Simulation summary

Compound, Symmetry, System, Theory, Remark, Result, experiment
Co2GeSi, P21, +1.5% uniaxial strain along [100], MACE-MPA-0+D3(BJ) (machine-learned potential), -, volume 11.3 Å³ per atom, -
InAuSb2, "P3m1, #156", -, SevenNet-l3i5 (machine-learned potential), doubtful: it relaxed to a cell whose proportions differ from the given one's by over 8%, volume 33.6 Å³ per atom, -
MnCo3Ni, R3m, at 4 GPa, DFT (PBEsol), -, net moment 0.84 μB per atom, -
ZrWN2, "P-3m1, #164", -, DFT (PBE), -, energy of formation -0.75 eV per atom, -
WTa3SSe7, "P3m1, #156", -, rev-vdW-DF2, -, energy of formation -0.78 eV per atom, -
RuIr4Co3, "P2, #3", strained +6.75% in shear between [001] and [010], DFT (PBEsol), doubtful, longest distance from Ir to its first shell of neighbours 2.744 Å, -
Sr2ZrTiO6, P4/mmm, at 15 GPa, DFT (PBE), -, mean electron mass 0.57 electron masses, -
LaYGa2O6, "R32, #155", -, DFT (PBE), -, energy of formation -2.65 eV per atom, -
MnSn2, "I4/mcm, #140", -, DFT (PBEsol), -, density of states within about 0.2 eV of the Fermi level 0.567 states/eV per atom; spin polarisation near the Fermi level -33.23 %; largest spin moment on one atom 2.172 μB, ordered moment 2.33 μB (for Mn)
cuprostibite (Cu2Sb), -, -0.5% [110] uniaxial strain, PET-OMAD-S (machine-learned potential), -, volume 15.7 Å³ per atom, unstrained Cu2Sb (P4/nmm): volume 16.28 Å³/atom (diffraction)
InSb, Cmcm, -, DFT (PBEsol), -, volume 27.0 Å³ per atom, InSb (F-43m): volume 33.98 Å³/atom (diffraction)
Nb3TaC3Si, "P3m1, #156", -, MACE-MPA-0 (machine-learned potential), -, lowest optical phonon at the zone centre (negative if imaginary) 51.91 cm⁻¹, -
Ga, R-3m, -, DFT (r2SCAN), -, calculated band gap 0.00 eV, "Ga (Cmce): band gap 0 eV (a metal, no gap)"
CuPt-ordered InGaSb2, -, -, DFT (PBEsol), doubtful, shear modulus (Hill average) 22.89 GPa; Young's modulus (Hill average) 58.96 GPa; Poisson's ratio (Hill average) 0.288; Vickers hardness (empirical estimate) 3.457 GPa; longitudinal speed of sound in a polycrystal 3.695 km/s; transverse speed of sound in a polycrystal 2.017 km/s, -
Mn5O8, C2/m, -, DFT (PBEsol), -, largest spin moment on one atom 3.916 μB, "ordered moment 2.4 μB (for Mn, 9 K, neutron powder diffraction)"
PbZnS2, "R-3m, #166", -, DFT (PBE), -, lattice constant a 3.893 Å; lattice constant c 19.56 Å; density 6.536 g/cm³; mean distance to the nearest neighbour 2.701 Å; shortest distance from Zn to its first shell of neighbours 2.616 Å; longest distance from Zn to its first shell of neighbours 2.616 Å, -
NaZnAs, "P4/nmm, #129", -, PBE+SOC, -, calculated band gap 0.45 eV, -
Sn3Si7, R3m, -2.4% biaxial strain in the (0001) plane, PET-OMat-S (machine-learned potential), -, lowest optical phonon at the zone centre (negative if imaginary) 44.43 cm⁻¹, -
In2GaScSb4, "P3m1, #156", -, DFT (PBEsol), -, density 5.186 g/cm³; mean distance to the nearest neighbour 2.763 Å; lattice constant a 4.522 Å; lattice constant c 15.03 Å; mean distance from the Sb site to its 4 nearest neighbours 2.787 Å, -
Pt3NiGe2Si2, "Pm, #6", (001) plane strained biaxially by -4.5%, DFT (PBE), -, "density of states within about 0.2 eV of the Fermi level 0.346 states/eV per atom; energy relative to the unstrained cell 50.33 meV/atom; mean in-plane stress, positive in tension -11.47 GPa", -
Pd, -, (001) plane strained biaxially by +1%, GFN1-xTB (tight binding), -, volume 15.9 Å³ per atom, unstrained Pd (Fm-3m): volume 14.71 Å³/atom (diffraction)
Nb3GeO8, P4/mmm, -, MACE-MPA-0 (machine-learned potential), -, volume 11.2 Å³ per atom, -
Li2BiNbO6, R3, -0.5% biaxial strain in the (0001) plane, DFT (PBEsol), -, strain normal to the (0001) plane 0.341 %, -
ZrSiO4, "P-421m, #113", -, DFT (PBE), -, bulk modulus 209 GPa, "ZrSiO4 (zircon, I41/amd): bulk modulus 227.98 GPa (single crystal, 298 K, adiabatic, Hill average from single-crystal elastic constants, ultrasonic pulse)"
BaSnRu2O6, Imm2, -, SevenNet-0 (machine-learned potential), -, shear modulus (Hill average) 37.72 GPa; Young's modulus (Hill average) 101.7 GPa, -
NaNiGe2O6, "C2/c, #15", -, DFT (r2SCAN), -, net moment 0.10 μB per atom, -
BaCaTi2O6, "I4mm, #107", -, optB86b-vdW, doubtful, hole mass (harmonic mean over directions) 1.407 m_e, -
Sc2AlN3, "C2/c, #15", (100) plane strained biaxially by +0.5%, DFT (PBEsol), -, lattice constant a 5.296 Å; lattice constant b 9.315 Å; lattice constant c 5.339 Å; density 4.238 g/cm³; mean distance to the nearest neighbour 2.132 Å; shortest distance from Al to its first shell of neighbours 2.094 Å, -
Al2SeS, "P-6m2, #187", (0001) plane strained biaxially by +0.75%, HSE06@PBE, -, calculated smallest direct gap 3.105 eV, -
WMo3Te8, Imm2, +0.5% uniaxial strain along [100], rev-vdW-DF2, -, "hole mass (harmonic mean over directions) 1.487 m_e; energy relative to the unstrained cell 0.212 meV/atom; uniaxial stress, positive in tension 0.582 GPa", -
NaO3Cl, P213, -, PBE0@PBE, -, calculated smallest direct gap 8.287 eV, -
SnGe, "P63mc, #186", -2.4% [0001] uniaxial strain, DFT (r2SCAN), -, "density of states within about 0.2 eV of the Fermi level 0.024 states/eV per atom; energy relative to the unstrained cell 6.182 meV/atom; uniaxial stress, positive in tension -2.868 GPa", -